First-principles data

[PET-OMAD-S+D3(BJ) (machine-learned potential)] SnZrS4 [P2/m, no. 10], -1% uniaxial strain parallel to [001] (remark: without LO-TO splitting): highest-frequency Γ mode without LO–TO splitting = 342 cm-1
[DFT-r2SCAN] fluorite-type CoSi2, +0.5% uniaxial strain parallel to [111]: lowest zone-center optical phonon frequency (negative if imaginary) = 336.7 cm-1
[DFT (LDA)] W2SeTe3 [P3m1] (remark: doubtful: it includes the strain energy of another functional's geometry): formation energy = -0.15 eV per atom
[SCAN] Ni6FeMn [P4/mmm, no. 123], ε_biax = -0.5% in the (001) plane: magnetic moment per atom = 1.35 μB per atom
[r2SCAN+D3(BJ)] Al2PAs [P3m1]: electron effective mass = 0.33 m₀
[MACE-MPA-0+D3(BJ) (machine-learned potential)] ZrAl2SrO6 [I-42m, no. 121] (remark: without LO-TO splitting): highest-frequency Γ mode without LO–TO splitting = 754 cm-1
[GLLB-SC] Ge3HfO8 [Immm, no. 71], -1.5% uniaxial strain parallel to [010]: directional harmonic mean hole mass ⟨1/mh*⟩⁻¹ = 1.930 m₀
[DFT-PBEsol] ZrSi3Ge4 [P3m1]: formation energy = 0.16 eV per atom
[GW (G0W0 from PBE)] C40 CrSi2 [P6222, no. 180], uniaxial ε_[0001] = +3%, ε⊥ = 0: theoretical minimum direct band gap = 0.756 eV [expt.: unstrained CrSi2 (P6222): smallest direct gap = 0.67 eV (optical absorption)]
[DFT-r2SCAN] rock salt CeS (remark: doubtful): density of states within about 0.2 eV of the Fermi energy = 1.828 states/eV per atom
[DFT-PBEsol] Bi2FeAlO6 [R3], +2% biaxial strain in the (0001) plane (remark: not the ground state): theoretical Eg = 0.76 eV
[PET-MAD-S 1.6 (machine-learned potential)] NbAuCGe [R3m, no. 160]: single-crystal elastic constant C44 = 7.56 GPa, Poisson's ratio (Voigt–Reuss–Hill average) = 0.427, polycrystalline longitudinal elastic wave velocity vl = 4.130 km s⁻¹, transverse acoustic velocity vT in polycrystalline form = 1.476 km s⁻¹, Debye temperature from elastic wave velocities = 191.1 K
[DFT-PBEsol] HgPt2Te3 [P-3m1, no. 164], ε_biax = -1% in the (0001) plane: theoretical Eg = 0.00 eV
[rev-vdW-DF2] Sc3InO6 [Pm, no. 6], under 2 GPa: volume per atom = 12.5 Å³/atom
[rSCAN] MoPAs [Cm, no. 8] (remark: doubtful: it includes the strain energy of another functional's geometry): formation energy = -0.38 eV per atom
[PET-OMat-S+D3(BJ) (machine-learned potential)] Ag3SbSe3 [R3c]: modulus of rigidity (Hill average) = 10.89 GPa, isotropic Young's modulus in the Voigt–Reuss–Hill (VRH) scheme = 29.01 GPa, single-crystal elastic constant C11 = 49.25 GPa, single-crystal elastic constant C12 = 28.10 GPa, single-crystal elastic constant C13 = 15.68 GPa, single-crystal elastic constant C33 = 45.11 GPa
[MACE-MPA-0 (machine-learned potential)] PbTiCa2O6 [Fm-3m, no. 225]: formation energy = -2.41 eV per atom
[DFT-PBE] SiO2 [Fd-3m, no. 227], +1.2% uniaxial strain parallel to [001]: electron effective mass = 0.58 m₀ [expt.: SiO2 (amorphous): electron mass = 0.5 m_e (film, tunnelling effective mass, thermally grown thin oxide, Fowler-Nordheim tunnelling)]
[DFT (LDA)] antifluorite Na2S [Fm-3m, no. 225]: volume per atom = 22.0 Å³/atom [expt.: volume = 23.39 Å³/atom (diffraction)]
[DFT-r2SCAN] Sc2GaN3 [P-3m1], +2.4% biaxial strain in the (0001) plane: lattice parameter a = 3.211 angstrom, lattice parameter c = 7.461 angstrom, D_calc = 5.026 g/cm³, average nearest-neighbour interatomic distance = 2.221 angstrom, shortest Sc–neighbor distance in the first coordination shell = 2.241 angstrom, longest Sc–neighbour distance in the first coordination sphere = 2.263 angstrom
[DFT-PBEsol] ordered Ge0.75Si0.25 [P-4m2, no. 115]: incompressibility = 74 GPa
[DFT-PBEsol] HfZrNbN3 [Imm2]: formation energy = -1.74 eV per atom
[DFT-r2SCAN] K2SeBr6 [Fm-3m, no. 225], -1% uniaxial strain parallel to [111]: energy relative to the unstrained structure = 0.290 meV atom⁻¹, σ (uniaxial, tension positive) = -0.255 GPa
[DFT-PBEsol] VTiO4 [P-421m, no. 113], ε_biax = +1% in the (001) plane: relative change in the (001) interplanar spacing = -0.680 %